According to AM05, Cu1 Pt3 (space group Cmmm) has a density of states within about 0.2 eV of the Fermi level of 0.815 states/eV per atom and a mean Fermi velocity of 5.078 10⁵ m/s.
According to hybrid DFT (HSE06), Pb3 Se4 Zn1 (space group I-42m) (remark: doubtful) has a mean electron effective mass of 0.55 electron masses.
At the HSEsol level, SrCaAl (space group P4/nmm) (on the lattice of SrCaZn) (remark: without LO-TO splitting) shows a highest zone-center phonon frequency of 215 cm⁻¹.
According to MACE-MPA-0 (machine-learned potential), Cd2 O8 Sn3 (space group C2/m) has a volume of 14.2 Å³ per atom.
According to PET-OMat-S (machine-learned potential), Au1 Ti1 Zr1 (space group I4mm) has a shear modulus (Hill average) of 50.25 GPa, a Young's modulus (Hill average) of 132.6 GPa, an elastic constant C11 of 192.3 GPa, an elastic constant C12 of 71.02 GPa, an elastic constant C13 of 103.8 GPa and an elastic constant C33 of 157.9 GPa.
At the DFT (PBEsol) level, ordered IrAsTe0.75Se0.25 (space group R3) shows a mean electronic relative permittivity of 18.98 and a long-wavelength refractive index (mean over directions) of 4.357.
At the PET-OMat-S (machine-learned potential) level, Ge1 O2 (space group Pa-3) shows a volume of 9.0 Å³ per atom. In experiments on Ge1 O2 (P42/mnm), the volume is 9.23 Å³/atom (diffraction).
According to DFT (PBEsol), Ag1 B1 C4 N4 (space group P-43m) (-3% uniaxial strain parallel to [001]) has an energy relative to the unstrained cell of 0.386 meV/atom and a uniaxial stress, positive in tension of -0.225 GPa.